formula  symmetry  system  measured  functional  remark  result
copper germanate  -  substitutional lithium on the copper site in a sheet, substituted fraction x = 1/6  -  optPBE-vdW  doubtful: it includes the strain energy of another functional's geometry  substitution energy E_sub -2.47 eV
tetragonal InIr4Y5  #123  neutral iridium vacancy (8-fold site), 40 atoms per supercell, pure elements as reference  -  r2SCAN  -  ΔEf 1.34 eV
monoclinic gadolinium scandate  #11  -  GdScO3 (Pnma): highest zone-centre phonon 669 cm⁻¹ (single crystal, polarized Raman scattering at room temperature)  r2SCAN  without LO-TO splitting  highest-frequency Γ mode without LO–TO splitting 624 cm^-1
rhombohedral H6NiSr  #166  neutral hydrogen vacancy, supercell size: 32 atoms  -  LDA  doubtful  total magnetic moment per cell 0.333 μ_B; largest local spin magnetic moment μ_spin 0.134 μ_B
monoclinic Ge8SiSn3  #8  substitutional carbon on the germanium site (site 8 of 8), substituted fraction x = 1/24  -  r2SCAN  doubtful  substitution energy E_sub 2.93 eV
Cd2HgZnTe4  Pmm2  neutral Cd-on-Zn antisite, 32-atom cell  -  HSE06  -  computed largest gap near EF 1.226 eV; computed ε(lowest unoccupied) − ε(highest occupied) 1.226 eV
monoclinic CuFePd8Pt  #8  -  -  MS1  -  net magnetic moment μ 0.53 μ_B/atom
ScAgF4  P21/c  (010) surface, 12.9 Å film  -  AM05  doubtful: it includes the strain energy of another functional's geometry  specific surface energy 0.55 J/m^2
hexagonal AgAl3Ge2Sc3  #189  -  -  r²SCAN+D3(BJ)  -  heat of formation -0.64 eV atom⁻¹
rhombohedral Mg4MnN8Ta3  #166  neutral magnesium-on-tantalum antisite, 32 atoms per supercell, pure elements as reference  -  HSE06  doubtful: it includes the strain energy of another functional's geometry  ΔEf 1.08 eV
rhombohedral As4Ga3In5P4  #160  neutral phosphorus vacancy (site 1 of 4), supercell size: 48 atoms  -  LDA  doubtful: the moment doesn't fit the electron count, so bands are partly filled on this k-mesh  total magnetic moment per cell 0.634 μ_B; largest local spin magnetic moment μ_spin 0.128 μ_B
BaMoO4  P21/m  -  BaMoO4 (I41/a): volume 16.67 Å³/atom (298 K, diffraction)  r2SCAN  -  cell volume per atom 17.3 Å3/atom
trigonal Bi2K3Na3  #156  (11-20) face, 8.4 Å thick  -  r2SCAN  -  specific surface energy 0.32 J/m^2
orthorhombic Cu2La2O5  #55  (100) face, 5.4 Å thick  -  r2SCAN  -  density of states within about 0.2 eV of the Fermi energy 0.482 states/eV per atom
orthorhombic C3Si2W  #44  (010) face, 4.8 Å thick  -  HISS  doubtful  E_vac − EF 5.59 eV
monoclinic CdO3SnZn  #11  -  -  PBEsol  -  CBM effective mass 0.44 m₀
cubic Al15GaPd16  #225  -  -  r2SCAN  -  unit-cell parameter a 12.21 Å
monoclinic S4Te2W3  #8  free-standing 2D crystal, thickness 1 layer  -  HSE06+D3(BJ)  -  computed lowest direct bandgap 2.096 eV
tetragonal InRh4Sn6  #121  -  -  MACE-MPA-0 (machine-learned potential)  without LO-TO splitting  highest-frequency Γ mode without LO–TO splitting 223 cm^-1
monoclinic BiSb3Te6  #11  -  -  HISS  -  CBM effective mass 0.20 m₀
CsClF6  R-3  (11-20) surface, 7.9 Å film  -  HSEsol  -  valence band maximum below the vacuum level 8.77 eV
monoclinic GeS3Sc6Se2  #12  (010) face, 16.8 Å thick  -  HSEsol  -  E_vac − EF 3.00 eV
Pr2NBi  P4/nmm  -  -  r2SCAN  -  cell volume per atom 26.1 Å3/atom
cubic CoMnRuSi  #216  neutral cobalt vacancy, 32 atoms per supercell, pure elements as reference  -  r2SCAN  doubtful  ΔEf 1.59 eV